Simulation summary

r2SCAN+U predicts that Cr₂NiO₆Pt (#146) (temperature: 300) has a four-phonon scattering fraction for heat-carrying modes at room temperature from the Boltzmann transport equation with r2SCAN+U of 2.7 % and a MFP above which phonons contribute half of κL at room temperature from the Boltzmann transport equation with r²SCAN+U of 171.6 nm. Boltzmann equation in PET-MAD, on a structure that the potential relaxed and DFT didn't predicts that TiGe3O8 (Cmmm) (temperature: 300) has a coherence fraction κC/κL at room temperature (MLIP, BTE) of 2.21 %, a four-phonon scattering rate normalized to the total rate for heat-carrying phonons at room temperature (BTE with MLP force constants) of 3.2 %, a phonon mean-free-path at a normalised accumulated thermal conductivity of 0.5 at room temperature (Peierls–Boltzmann equation, ML interatomic potential) of 45.9 nm, a lattice contribution to the a-axis thermal conductivity at room temperature (MLFF + BTE) of 21.18 W m⁻¹ K⁻¹, a bb component of the lattice thermal conductivity tensor at room temperature (BTE with MLIP force constants) of 22.30 W m⁻¹ K⁻¹ and a MLIP-based BTE lattice thermal conductivity along c at room temperature of 32.84 W m⁻¹ K⁻¹. r2SCANh predicts that MgWO₄ (magnesium wolframate) (#12) has a volume per atom of 12.5 Å3/atom. As measured, MgWO4 (P2/c) has a volume of 10.98 Å³/atom (diffraction). DFT-HSE06 predicts that Li₂N₄SnZn₃ (#121) has a volume per atom of 11.2 Å3/atom. DFT-r2SCAN predicts that Nb6GaAs (Pm-3) has an Allen-Dynes logarithmic average frequency ωln calculated with the r2SCAN functional of 17.2 meV, a λL (clean limit, r2SCAN) of 85 nm, an intrinsic coherence length ξ0 from r²SCAN of 5 nm, a spread of SC gap Δ(k) over the FS, r2SCAN of 33 %, a λ⟨ω²⟩ (r2SCAN) of 573 meV² and a thermodynamic critical field μ₀H_c(T = 0 K) of 570 mT. r2SCAN+rVV10 gives InP₃S₁₂Sb₂ (#82) a volume per atom of 25.2 Å3/atom. DFT-r2SCAN gives CaO₆Pt₃ (#12) a lattice thermal conductivity along the most conductive direction at room temperature (BTE, r2SCAN) of 27.09 W m⁻¹ K⁻¹ and a ratio of lattice thermal conductivity to coefficient of linear thermal expansion at room temperature (r2SCAN) of 2.84 MW/m. r2SCANh predicts that C₅Ga₂Mg₂N₁₀ (#1) has a volume per atom of 13.2 Å3/atom. Boltzmann equation in PET-MAD, on a structure that the potential relaxed and DFT didn't predicts that BeMg₂Se₂Te (#44) (temperature: 300) has a coherence fraction κC/κL at room temperature (MLIP, BTE) of 0.34 %, a four-phonon scattering rate normalized to the total rate for heat-carrying phonons at room temperature (BTE with MLP force constants) of 10.4 %, a phonon mean-free-path at a normalised accumulated thermal conductivity of 0.5 at room temperature (Peierls–Boltzmann equation, ML interatomic potential) of 128.0 nm, a lattice contribution to the a-axis thermal conductivity at room temperature (MLFF + BTE) of 22.24 W m⁻¹ K⁻¹, a bb component of the lattice thermal conductivity tensor at room temperature (BTE with MLIP force constants) of 17.28 W m⁻¹ K⁻¹ and a MLIP-based BTE lattice thermal conductivity along c at room temperature of 17.18 W m⁻¹ K⁻¹. Boltzmann equation in r2SCAN predicts that Ge13Se3 (Pmma) (temperature: 300) (remark: without scattering by electrons) has an orientation-averaged phonon thermal conductivity at room temperature from r²SCAN Boltzmann transport calculations of 5.84 W m⁻¹ K⁻¹, a lattice thermal conductivity along the least conductive direction at room temperature (r2SCAN) of 1.76 W m⁻¹ K⁻¹ and a maximum-to-minimum directional phonon thermal conductivity ratio at room temperature from the r²SCAN functional of 6.5. DFT-r2SCAN predicts that langasite-type Ga₅HfLa₃O₁₄ has a density of 6.30 g/cm3, an energy above the lowest-energy combination of other phases of 2 meV per atom and an energy of cohesion of 6.02 eV atom⁻¹. DFT-r2SCAN predicts that B₂BeS₄ (#82) has a calculated direct band gap of 2.72 eV. DFT-r2SCAN gives O₂₃Zr₁₂ (#1) a shear modulus μ of 85 GPa and an E of 216 GPa. DFT-r2SCAN gives the (100) facet of AgF₅Mg (#15) a surface energy per unit area of 0.34 J/m2. r2SCAN's bands fitted to HSE06's (with spin-orbit coupling) gives Ba₆N₂Se₃ (#167) (temperature: 600, bands: hse06, carriers: holes, doping: 19) a SOC-included HSE06 gap of the input bands of 2.56 eV. DFT-HSE06 gives Pd₂PoRb₄SSe₂ (#51) a calculated E_gap of 1.25 eV. DFT-r2SCAN predicts that the (201) facet of CaCu₂Ga (#62) has a workfunction of 3.58 eV. G0W0 with spin-orbit coupling gives AlBiTeZn (#160) a calculated E_gap of 0.69 eV. DFT-HSE06 predicts that Mn₃NbO₈ (#3) has a ΔEf of -1.96 eV atom⁻¹. DFT-r2SCAN predicts that Hf4Ta3Mo4Os (P4/mmm) has a volume per atom of 17.7 Å3/atom. DFT-HSE06 gives BeO₉Si₄ (#66) a volume per atom of 11.7 Å3/atom. DD-r2SCANH with spin-orbit coupling predicts that RbBiF4 (Pnma) has a difference between the lowest direct and fundamental band gaps (E_dir − Eg) in DD-r2SCANH of 0.14 eV. DFT-HSE06 gives CuBSe2 (Pna21) a static dielectric constant ε0 of 8.5. DFT-r2SCAN predicts that Cd₉Ni₂₀ (#150) (remark: the magnetic order is undecided) has a magnetization M of 0.49 μB/atom. strained cells' levels (r2SCAN, without spin-orbit coupling) predicts that Bi₃S₆Sb (#166) (temperature: 900, bands: hse06, carriers: holes, doping: 19) has a hole deformation potential of 2.4 eV. DFT-r2SCAN predicts that Al₂MnNi (#123) has a shear modulus μ of 84 GPa and an E of 202 GPa. DFT-HSE06 gives IrPtSe₃Te (#62) a calculated E_gap of 0.74 eV. DFT-r2SCAN gives AlBeCCaN (#156) a ΔEf of -0.66 eV atom⁻¹. DFT-r2SCAN predicts that Hf5Si3 (P63/mcm) has a density of 11.06 g/cm3, an energy above the lowest-energy combination of other phases of 38 meV per atom, an energy of cohesion of 6.51 eV atom⁻¹ and a DOS at EF of 0.36 per eV per atom. As measured, it has a density of 10.837 g/cm³ (X-ray). Boltzmann equation in r2SCAN+rVV10 gives FeTaTe3 (P21/m) a fraction of the phonon thermal conductivity carried by interband tunneling at room temperature (r2SCAN BTE) of 1.09 % and a mean relative phonon linewidth at room temperature (dispersion-corrected r2SCAN) of 1.1 %. DFT-PBEsol gives B₃NZr₃ (#63) a volume per atom of 11.5 Å3/atom. DFT-HSE06 gives CuLi₂S₂TaTe₂ (#35) (remark: without LO-TO splitting) a highest Γ-point phonon frequency of 438 cm-1.